DFT results

[DFT (r2SCAN)] TiRhNi2 (I4/mmm), at 4.5 GPa: net magnetization = 0.27 μ_B/atom
[DFT (PBEsol)] BaIr₃B₂ (barium iridium boride) (P6/mmm): average DOS within approximately ±0.2 eV of the Fermi level = 0.201 states/eV per atom
[DFT (r2SCAN)] ordered Cd₀.₇₅Mg₀.₂₅S₀.₇₅Se₀.₂₅ (R3m): average electron effective mass = 0.18 mₑ
[optB86b-vdW] intermetallic Cu₃Mn (R3̄m) (remark: not the ground state; doubtful: it includes the strain energy of another functional's geometry): E_form = 0.21 eV atom⁻¹
[DFT (r2SCAN)] NaLiHgF₆ (sodium lithium mercury fluoride) (P312): mass per unit volume = 4.829 g cm⁻³, mean nearest-neighbour (NN) spacing = 2.052 Å, lattice constant a = 5.329 Å, average distance from the Na site to its 6 nearest neighbors = 2.297 Å
[DFT (r2SCAN)] intermetallic ScZrRuRh (F4̄3m): average DOS within approximately ±0.2 eV of the Fermi level = 0.334 states/eV per atom, average vF = 4.099 10⁵ m/s
[DFT (PBEsol)] Zn₄GaSi (zinc gallium silicide) (Pmmm) (remark: without LO-TO splitting): maximum zone-center phonon frequency (no LO-TO splitting) = 201 cm⁻¹
[DFT (LDA)] GaSi₂Ge (R3m): V/N = 17.5 Å3/atom
[DFT (r2SCAN)] AgMnInTe₃ (silver manganese indium telluride) (P1), -1.5% biaxial strain in the (100) plane: longest center-to-vertex distance in the Ag coordination polyhedron = 2.806 Å, strain perpendicular to the (100) plane = 1.788 %
[PET-OMAD-S (machine-learned potential)] ordered CdS₀.₇₅Se₀.₁₂₅Te₀.₁₂₅ (R3m), +2% uniaxial strain along [0001]: lowest q = 0 optical phonon frequency ν_opt (minus sign if imaginary) = 18.05 cm⁻¹
[SOGGA] RbCs₂PF₆ (Fm3̄m): lowest q = 0 optical phonon frequency ν_opt (minus sign if imaginary) = -157.5 cm⁻¹, direction-averaged optical dielectric constant = 2.595, long-wavelength refractive index n∞ averaged over polarisation directions = 1.611, birefringence (ne − no) = 0.000
[DFT (LDA)] NbRu2Al (Fm-3m), +0.8% uniaxial strain along [001]: V/N = 14.2 Å3/atom; vs measured: unstrained NbRu2Al (Fm-3m): volume = 14.43 Å³/atom (diffraction)
[hybrid DFT (HSE06)] KCu₄S₃ (potassium copper sulfide) (P4/mmm): calculated Eg = 0.00 eV; vs measured: band gap = 0 eV (metallic, no gap)
[DFT (PBEsol)] YAlF₆ (yttrium aluminum fluoride) (Fm3̄m), +3% biaxial strain in the (001) plane, other dimensions held: calculated minimum direct band gap = 7.093 eV
[HSEsol] TiWSi₂C₄ (P3m1) (remark: doubtful: the average over energy may be far from the value at the Fermi level itself, and can even change the other way): average DOS within approximately ±0.2 eV of the Fermi level = 0.234 states/eV per atom
[mBEEF] ordered RbK₀.₅Na₀.₅PtC₂ (Cm) (remark: doubtful: the cell isn't fully relaxed): V/N = 24.6 Å3/atom